Q: What does r²SCAN give for Al1 Cd1 Ga1 S2 Te2 (C2)?
A: The cell volume per atom is 27.7 Å^3/atom.

Q: What does PET-MAD-S 1.6 (machine-learned potential) give for C2 Ge1 P1 Ti4 (P-6m2) (+1% uniaxial strain along [11-20])?
A: The cell volume per atom is 13.0 Å^3/atom.

Task: estimate the SevenNet-0 (machine-learned potential) result for Ge2 Ni4 Si2 Ti3 (Immm).
Answer: cell volume per atom 13.3 Å^3/atom

Task: estimate the GGA-PBEsol result for Ag5 Ni2 Ru1 Ti2 (P4/mmm).
Answer: cell volume per atom 14.8 Å^3/atom

Q: What does GGA-PBEsol give for Al2 Mg1 Y3 (P4/mmm)?
A: The cell volume per atom is 23.9 Å^3/atom.

Task: estimate the r²SCAN result for ordered Pb2SnS1.5Se1.5 (Cm).
Answer: cell volume per atom 27.8 Å^3/atom

Q: What does rev-vdW-DF2 give for SnGeSe2 (Pmn21)?
A: The cell volume per atom is 25.4 Å^3/atom.

Q: What does r²SCAN give for Sr2TaNO3 (Immm) (at 6 GPa)?
A: The cell volume per atom is 14.2 Å^3/atom.

Task: estimate the GFN1-xTB (tight binding) result for cubic TiS2 (Fd-3m) (-1.6% uniaxial strain along [001]).
Answer: cell volume per atom 18.7 Å^3/atom
Experimentally, unstrained TiS2 (C2/m) has a volume of 39.12 Å³/atom (diffraction).

Task: estimate the LAK result for Cs2 F6 K1 Sb1 (Fm-3m).
Answer: cell volume per atom 21.1 Å^3/atom

Q: What does HSE06+D3 give for C5H5ClIN (P21/m) (-0.75% uniaxial strain along [001])?
A: The cell volume per atom is 14.5 Å^3/atom.
When unstrained C5H5ClIN (P21/m) is measured, the volume is 14.63 Å³/atom (295 K, diffraction).

Q: What does GGA-PBEsol give for wurtzite ZnTe (P63mc) (-3% biaxial strain in the (11-20) plane)?
A: The cell volume per atom is 26.8 Å^3/atom.
Experiment gives unstrained ZnTe (P63mc) a volume of 27.59 Å³/atom (diffraction).

Task: estimate the MACE-MPA-0 (machine-learned potential) result for ordered AlP0.25As0.25Sb0.5 (I-42m).
Answer: cell volume per atom 25.5 Å^3/atom

Q: What does r²SCAN+D4+SOC give for ordered K1.5Rb1.5H2Br (C2)?
A: The cell volume per atom is 30.1 Å^3/atom.

Task: estimate the HSE result for Cu3 Ta2 Ti2 (P3m1).
Answer: cell volume per atom 14.9 Å^3/atom

Q: What does GGA-PBEsol give for Al5 In1 P3 Sb3 (P3m1) (+1.6% biaxial strain in the (0001) plane)?
A: The cell volume per atom is 26.0 Å^3/atom.

Q: What does GGA-PBEsol give for C4 O7 S1 (R3)?
A: The cell volume per atom is 11.6 Å^3/atom.

Task: estimate the GGA-PBEsol result for Ba1 O6 Pb1 Ti2 (Amm2) (at 20 GPa).
Answer: cell volume per atom 11.2 Å^3/atom

Q: What does DFT-LDA give for Li1 N2 Nb1 (R-3m)?
A: The cell volume per atom is 12.1 Å^3/atom.

Q: What does PET-MAD-S 1.6 (machine-learned potential) give for Nb4 Ta5 (I4/mmm) (+1.5% uniaxial strain along [001])?
A: The cell volume per atom is 18.3 Å^3/atom.

Q: What does GGA-PBEsol give for ordered ScRu2Ga0.5In0.5 (P4/mmm)?
A: The cell volume per atom is 15.3 Å^3/atom.

Q: What does CHGNet 0.3.0+D3(BJ) (machine-learned potential) give for C5H10CdN4O4S2 (P212121) (at 2 GPa)?
A: The cell volume per atom is 9.8 Å^3/atom.

Task: estimate the MACE-MPA-0 (machine-learned potential) result for Fe3CoPdMn (P3m1) (at 20 GPa).
Answer: cell volume per atom 11.2 Å^3/atom

Task: estimate the GGA-PBEsol result for O4 Sn2 Ti1 (P42/mbc) (+3% uniaxial strain along [110]).
Answer: cell volume per atom 15.5 Å^3/atom